Simulation summary

## TiVO4 [Cmmm], +0.5% biaxial strain in the (010) plane
PBEsol+U results
highest spin moment of any atom: 1.032 μ_B

## GeCrTe3 [R-3], -1% biaxial strain in the (0001) plane
PBE+D3(BJ) results
net magnetization: 0.60 μB per atom
experiment: unstrained GeCrTe3 (layered van der Waals honeycomb, R-3): saturation moment per atom = 0.6 μB (single crystal, 2 K, isothermal magnetization)

## Mg4GeSiO8 [P3m1], +1.6% uniaxial strain along [0001], other dimensions held
HSE06@PBE results
theoretical smallest valence-to-conduction band gap at the same k-point: 5.754 eV

## AgZn3 [P-6m2], +2.4% biaxial strain in the (0001) plane
PET-OMAD-S (machine-learned potential) results
atomic volume: 15.1 Å3/atom

## wurtzite ZnO [P63mc], +3% uniaxial strain along [0001]
PET-OMAD-S (machine-learned potential) results
elastic strain energy: 4.700 meV per atom
uniaxial stress σ (positive in tension): 4.438 GPa

## NbCr3C4 [Pmmm]
DFT-PBE results
net magnetization: 0.55 μB per atom

## Sc2InN3 [I4/mmm], -0.5% biaxial strain in the (001) plane
HSE03 results
theoretical smallest valence-to-conduction band gap at the same k-point: 1.433 eV

## Ga3AlN2P2 [Cmm2], +2.4% biaxial strain in the (001) plane
DFT-PBEsol results
remark: without LO-TO splitting
highest optical phonon frequency at Γ: 523 cm⁻¹

## HfNbN2 [Pmmn]
PET-OMat-S (machine-learned potential) results
formation energy: -1.43 eV atom⁻¹

## In3AlP2As2 [Cm]
vdW-DF-C09 results
CBM effective mass: 0.06 m₀

## La3ScO6 [R3]
SevenNet-l3i5 (machine-learned potential) results
remark: without LO-TO splitting
highest optical phonon frequency at Γ: 552 cm⁻¹

## Mg3Zn5O8 [C2]
DFT-PBE results
atomic volume: 12.9 Å3/atom

## TiGeSiO6 [P2], -2% biaxial strain in the (001) plane
DFT-PBEsol results
remark: doubtful
reciprocal of the direction-averaged inverse hole effective mass: 2.821 m₀

## manganese monosulfide [R-3m], +0.8% uniaxial strain along [0001]
PBE+rVV10L+U results
net magnetization: 0.00 μB per atom

## LiCl [P63mc], -0.8% uniaxial strain along [0001]
DFT-PBE results
atomic volume: 20.8 Å3/atom
experiment: unstrained LiCl (Fm-3m): volume = 17.00 Å³/atom (diffraction)

## LaScO3 [P2/m]
DFT-PBE results
lattice parameter a: 6.043 Å
lattice parameter b: 3.761 Å
c-axis length: 6.335 Å
ρ_calc: 5.358 g/cm^3
mean NN distance: 2.198 Å
∠(a, c) of the conventional cell: 93.32 °
experiment: LaScO3 (perovskite, Pnma): density = 5.786 g/cm³ (from unit-cell volume)

## MnCoP [P-62m]
DFT-PBE results
formation energy: -0.61 eV atom⁻¹

## Au2ZnGeS4 [I-42m], at 1.5 GPa
DFT-PBE results
atomic volume: 21.4 Å3/atom

## RuCo2NiSi8 [R3m]
DFT-r2SCAN results
atomic volume: 13.2 Å3/atom

## Mg2PBr [P3m1], -1.2% biaxial strain in the (0001) plane
SevenNet-l3i5 (machine-learned potential) results
remark: without LO-TO splitting
highest optical phonon frequency at Γ: 304 cm⁻¹

## scandium orthoaluminate [R32], on the lattice of InAlO3
DFT (LDA) results
remark: doubtful
CBM effective mass: 1.11 m₀

## copper thiochromite [P2/m]
DFT-PBEsol results
net magnetization: 0.72 μB per atom
experiment: CuCr2S4 (spinel, Fd-3m): saturation moment per atom = 0.654 μB (4 K)

## SnPb2S3 [I4/mmm], +0.75% uniaxial strain along [001]
PET-OMAD-S (machine-learned potential) results
elastic strain energy: 0.565 meV per atom
uniaxial stress σ (positive in tension): 0.960 GPa

## Co2CuPtAl4 [P1]
DFT-PBEsol results
atomic volume: 12.8 Å3/atom